compound, symmetry, system, theory, remark, calculated E_g^dir [eV], expt.
monoclinic SnGeSiN4, "Pm, #6", -, PBE0@PBE, -, 3.612, -
trigonal Pb2SbBr, "P3m1, #156", under biaxial strain of +1.5% in the (0001) plane, DFT-PBE, -, 0.678, -
Zn2SeTe, R3m, -, TPSS, -, 0.657, "ZnSe0.5Te0.5 (alloy, F-43m): band gap = 2.12 eV"
Ge2SiN4, Cc, -1.5% biaxial strain in the (100) plane, DFT (LDA), -, 2.828, -
monoclinic SnSi11, "Cm, #8", under biaxial strain of +3% in the (001) plane, DFT-PBE, doubtful: the gap is so narrow that the bands may be crossed or inverted, 0.318, -
B2 CsAu, -, -, DFT-PBE, -, 1.745, -
orthorhombic KNbO3, -, +1% strain applied along the [100] axis, GW (G0W0@LDA), -, 4.458, -
orthorhombic BaTiO3, "Amm2, #38", under biaxial strain of -1% in the (010) plane, DFT-r2SCAN, -, 3.014, "unstrained BaTiO3 (tetragonal, P4mm): smallest direct gap = 3.13 eV (single crystal, 298 K, from k^2 extrapolation, optical absorption edge)"
trigonal K3Ta2NbO9, "P-3m1, #164", -, DFT-PBE, -, 2.075, -
rhombohedral Bi2Te3, "R-3m, #166", -, HSE06@PBE, -, 0.513, smallest direct gap = 0.18 eV
cubic SrHfO3, "Pm-3m, #221", -, GW (G0W0@PBE), -, 5.939, "SrHfO3 (Pnma): band gap = 6.1 eV (film, spectroscopic ellipsometry)"
cubic K3ScCl6, "Fm-3m, #225", -, DFT-r2SCAN, -, 4.588, -
orthorhombic ordered TiNCl0.5Br0.5, "Pmm2, #25", under biaxial strain of +1.5% in the (001) plane, DFT-HSE06, -, 1.466, -
trigonal Pb3ZrTi2O9, "P-3m1, #164", -, DFT-PBE, -, 2.254, -
orthorhombic PbBr2, "Pnma, #62", constrained to the PbCl2 lattice, DFT-HSE06, -, 4.040, -
orthorhombic ordered In0.75Al0.25P0.5Sb0.5, "Amm2, #38", constrained to the Ga3AlP2Sb2 lattice, DFT-PBEsol, -, 0.379, -
hexagonal TiSiC2, "P63mc, #186", -3% strain applied along the [0001] axis, GW (G0W0@PBE), -, 1.772, -
cubic SnNF, "F-43m, #216", -, DFT-PBEsol, -, 0.338, -
AgBiSe2, R-3m, -, PBE0, -, 2.952, -
BaCd2P2, P-3m1, +1.6% biaxial strain in the (0001) plane, DFT-PBE, -, 0.677, "unstrained BaCd2P2 (P-3m1): band gap = 1.46 eV (powder, photoluminescence)"
2H-CuAlO2, -, under biaxial strain of -1.2% in the (0001) plane, GW (G0W0@PBE), -, 3.423, -
trigonal In3BN4, "P3m1, #156", -, GW (G0W0@PBE), -, 0.500, -
tetragonal Sr3Zr2SnO9, "P4/mmm, #123", P = 4 GPa, revPBE, -, 3.470, -
monoclinic KScCd2F8, "Cm, #8", -, DFT-HSE06, -, 5.713, -
HfZrO4, P-4m2, -1% biaxial strain in the (001) plane, GW (G0W0@LDA), -, 6.240, -
monoclinic ordered In0.75Al0.25Sb0.5As0.5, "C2, #5", -, DFT-PBEsol, doubtful: the gap is so narrow that the bands may be crossed or inverted, 0.040, -
monoclinic Zn3Sb2O8, "C2/c, #15", -, HSE06@PBE, -, 3.066, -
rock-salt NaCl, Fm-3m, -, DFT (LDA), -, 4.989, "band gap = 8.7 eV (single crystal, direct)"
cubic PbZrO3, "Pm-3m, #221", -, r²SCANh, -, 3.511, -
Bi2Se2Te, -, "nanosheet, under an in-plane biaxial strain of -0.8%", HSE06@PBE, -, 1.982, -
InGaAlAs3, P3m1, on the lattice of InGaAlSb3, PBE0, "doubtful: the run may have ended in a false, metastable or unconverged electronic or spin state", 0.654, -
trigonal ordered Cd0.5Zn0.5S, "P3m1, #156", "-3.6% strain along the [1-100] axis, no transverse cell relaxation", HSE06@PBE, -, 2.436, -